crystal  space group  case  experiment  method  remark  result
YSc3HfZrO10  Cm, No. 8  -  -  WC  -  computed electronic band gap 4.43 eV
indium(II) selenide  R3m, No. 160  2D slab, number of layers: 1  -  PET-OMAD-S+D3(BJ) (machine-learned potential)  -  cleaving energy 0.50 J m⁻²
silicon(IV) oxide  P1, No. 1  Ag dopant on a Si site (Ag(Si)) (site 4 of 4), substituted fraction x = 1/8  -  PBE  -  total spin magnetic moment of the cell 1 μB; maximum local spin moment 0.304 μB
rock-salt zirconium(III) nitride  Fm-3m, No. 225  (110) face, thickness t = 6.4 Å  bulk ZrN (NaCl type, Fm-3m): band gap = 0 eV (a metal, no gap)  PBE  -  computed electronic band gap 0.00 eV
hexagonal cadmium(II) telluride  -  (11-20) face, thickness t = 13.8 Å  CdTe (F-43m): ionisation energy = 5.72 eV  LDA  -  ionization potential (IP) 5.53 eV
MgAu2Al  P6_3/mmc, No. 194  -  -  PBE  -  electronic density of states near the Fermi level (within about 0.4 eV) 0.228 states/eV per atom
BaSrF2I2  P21/m  O substituting for F (next to 1 Ba, 2 F and 2 Sr), 1 in 8  -  PBEsol  -  a-axis lattice constant 7.529 angstrom; lattice constant b 4.622 angstrom; unit cell dimension c 11.79 angstrom; mean distance between the dopant and its 5 nearest neighbours 2.654 angstrom; change in cell volume per atom -1.032 %
NbSi3C4  R3m, No. 160  neutral Si monovacancy (V(Si)) (site 1 of 3), 32-atom supercell, referenced to the pure elements  -  PET-OMat-S (machine-learned potential)  -  defect formation enthalpy ΔH_f 5.69 eV
Mg3CdF8  P2/m, No. 10  -  -  r²SCAN  -  atomic volume 11.8 A^3/atom
Si5GeC6  P31m, No. 157  -  -  PBEsol  -  E_mix (ref. GeC and SiC, both P-6m2) -0.171 meV atom⁻¹
Li3Al2GaO6  P31m  (10-10) surface, 9.3 Å film  -  PBE  -  ionization potential (IP) 5.89 eV
Ru3RhAl4  Im-3m  Ni substituting for Rh, 1 in 4  -  r²SCAN+rVV10  -  substitutional energy 0.75 eV
NbSiAs  P4/nmm, No. 129  -  -  r²SCAN+rVV10  -  electronic density of states near the Fermi level (within about 0.4 eV) 0.221 states/eV per atom
theta-aluminum(III) oxide  -  (100) face, thickness t = 11.6 Å  -  PBE  -  ionization potential (IP) 6.93 eV
HgZnS2  R3m, No. 160  neutral Hg monovacancy (V(Hg)) (site 1 of 2), supercell size: 32 atoms  -  PBE  -  computed widest band gap in the vicinity of the Fermi level 0.619 eV; computed HOMO-LUMO gap 0.000 eV
HfOTe  P3m1, No. 156  (11-20) face, thickness t = 7.1 Å  -  r²SCAN  -  ionization potential (IP) 5.92 eV
Pb5SeTe4  R-3m, No. 166  (11-20) face, thickness t = 6.8 Å  -  MACE-MPA-0 (machine-learned potential)  -  surface formation energy 0.37 J m⁻²
CdI2-type germanium(II) iodide  P-3m1, No. 164  2D slab, 4L  -  rSCAN  -  ionization potential (IP) 6.02 eV
Nb2AsP  Imm2, No. 44  (010) face, thickness t = 8.5 Å  -  PBEsol  -  workfunction 4.62 eV
GeSiO4  Pmn2_1, No. 31  (100) face, thickness t = 8.4 Å  -  PBE+D3(BJ)  -  ionization potential (IP) 6.82 eV
HfSiTe  P4/nmm  -  a = 3.67, c = 9.73 Å  r²SCAN+D3(BJ)  -  a-axis lattice constant 3.636 angstrom; unit cell dimension c 9.930 angstrom
B2SbAs  R3m  neutral B vacancy (next to 1 As and 3 Sb), 32-atom cell  -  r²SCAN  -  average outward displacement of the defect's nearest neighbors -0.051 angstrom; maximum host-atom displacement Δr_max 0.075 angstrom
orthorhombic germanium(II) selenide  -  2D slab, 2L  GeSe (Pnma): electron affinity = 4.27 eV (ionisation energy less the band gap)  LDA  -  electron affinity χ 3.74 eV
CaMnSi  P4/nmm, No. 129  neutral Mn monovacancy (V(Mn)), 24-atom supercell, referenced to the pure elements  -  vdW-DF2  doubtful: it includes the strain energy of another functional's geometry  defect formation enthalpy ΔH_f 1.59 eV
AlGaN2  P-4m2, No. 115  neutral N monovacancy (V(N)) (next to 2 Al and 2 Ga), 32-atom supercell, referenced to the pure elements  -  PBEsol  -  defect formation enthalpy ΔH_f 4.49 eV
SrSnP  -  (100) film, about 9 Å thick (on the ordered crystal's own axes), with Bi for the outermost Sn  -  PBEsol  -  computed electronic band gap 0.00 eV
rock-salt LaSe  Fm-3m  (110) surface, 8.5 Å film  -  r²SCAN  -  electronic density of states near the Fermi level (within about 0.2 eV) 0.600 states/eV per atom
CdZnTe2  P3m1, No. 156  -  -  GLLB-SC  -  computed electronic band gap 1.31 eV
CoNiGe2  Pmc2_1, No. 26  -  -  PBE  -  atomic volume 13.5 A^3/atom
HfTi3O8  Cmmm  -  -  WC  -  atomic volume 10.9 A^3/atom
PtAu3  C2/m  (010) surface, 4.3 Å film  -  SevenNet-l3i5 (machine-learned potential)  -  surface formation energy 1.21 J m⁻²
MgZnO2  Cm, No. 8  (010) face, thickness t = 6.5 Å  -  PBEsol  -  electron affinity χ 3.62 eV